Calculated properties

Calculations on Ti4AlC2Se (P-6m2) (on the lattice of Hf4AlC2Se) with GAM yield a theoretical band gap of 0.0 eV.

With PBEsol, we obtain for monoclinic Ni4Co2Fe3Mn3 (P2/m) (on the lattice of Mn3Fe3Pt2Ni4) a magnetic moment of 2.0 μB/atom.

Calculations on fluorite-type SiO2 with non-SCC DFTB (tight binding) yield a volume of 7 Å³/atom. In the lab, SiO2 (P3221) shows a volume of 12.55 Å³/atom (diffraction).

With PBEsol, we obtain for rhombohedral CrTi3N4 (R-3m) a formation energy of -1.6 eV/atom.

Calculations on triclinic C3H7NO2 (P-1) (at 2 GPa) with r2SCAN+D3(BJ)-ATM (remark: doubtful) yield a hole mass (harmonic mean over directions) of 3.766 m_e.

With AM05, we obtain for cubic ZrLa (Pm-3m) (on the lattice of LaIn) a density of states within about 0.2 eV of the Fermi level of 1.645 states/eV per atom and a mean Fermi velocity of 2.800 10⁵ m/s.

Calculations on monoclinic CdMgSn2Pb2Se6 (C2) with HSE06 yield a theoretical band gap of 0.7 eV.

With PBEsol, we obtain for trigonal V5Nb (P-3m1) (-2% uniaxial strain along [0001]) a volume of 14 Å³/atom.